Computed values

compound	theory	remark	ω_max(Γ) [cm^-1]	experiment
orthorhombic SiS2	PBE+D3(BJ)	without LO-TO splitting	612	highest zone-centre phonon = 630 cm⁻¹ (bulk chain structure of edge-sharing tetrahedra, Raman)